DFT results

| Crystal | Symmetry | Theory | Mean atomic volume [Å^3/atom] | experiment |
|---|---|---|---|---|
| wurtzite carborundum | - | PBE | 10.5 | volume 10.34 Å³/atom (diffraction) |
| NbVN₂ | P3m1 | PET-OMat-S (machine-learned potential) | 12.2 | - |
| PtCoSi₄ | R3̄m | MACE-MPA-0 (machine-learned potential) | 14.6 | - |
| ScInO₃ | R3c | MACE-MPA-0 (machine-learned potential) | 12.6 | - |
| Mg₂SO | P4/mmm | PBE | 14.1 | - |
| In₂GaAl₃As₆ | C2/m | r2SCAN | 20.1 | - |
| Hf2Ta3 | C2/m | PBE | 19.7 | - |
| ScSnSe₂I | I4̄m2 | PBE | 34.1 | - |